Computed values

monoclinic CrVO4 (space group P2/c) | r2SCAN+U | volume: 9.6 Å³ per atom [measured: CrVO4 (Cmcm): volume = 11.38 Å³/atom (diffraction)]
tetragonal AgAuHg (space group I4mm) | r2SCAN+rVV10, from the Fermi surface | mean plasma frequency: 8.72 eV
monoclinic ZnSiO3 (space group P21) | a fit to the RPA's screening (on r2SCAN's bands) | inverse range of the screening: 1.37 Å⁻¹
Sc7Ti4N12 (space group P-1) | DFT-r2SCAN | cohesive energy: 6.53 eV/atom | states at Fermi level: 0.112 per eV per atom
MgGaAsS (space group R3m) | DFT-HSE06 | least vertical distance from the electrons' band to the next, near its edge, in HSE06, up to 5 eV: 1.20 eV
cubic YCu2Ga (space group Fm-3m) | DFT (LDA) | bulk modulus: 114 GPa
orthorhombic In4S3 (space group Pnnm), temperature: 600, bands: hse06, carriers: electrons, doping: 19 | AMSET without the carriers' screening of phonons (r2SCAN's bands fitted to HSE06's, with spin-orbit coupling) | Seebeck coefficient with 10¹⁹ electrons per cm³ at 600 K by AMSET: -235 μV/K | peak power factor with electrons at 600 K by AMSET: 10.1 μW/(cm K²) | peak power factor with electrons at 600 K by AMSET along the best axis: 10.8 μW/(cm K²) | ratio of the best axis's peak power factor with electrons at 600 K by AMSET to the worst axis's at that doping: 1.2 | peak figure of merit with electrons at 600 K for an assumed lattice: 0.29
cubic CuGe2(110) surface (space group Fm-3m) | DFT-r2SCAN | surface energy: 0.65 J/m²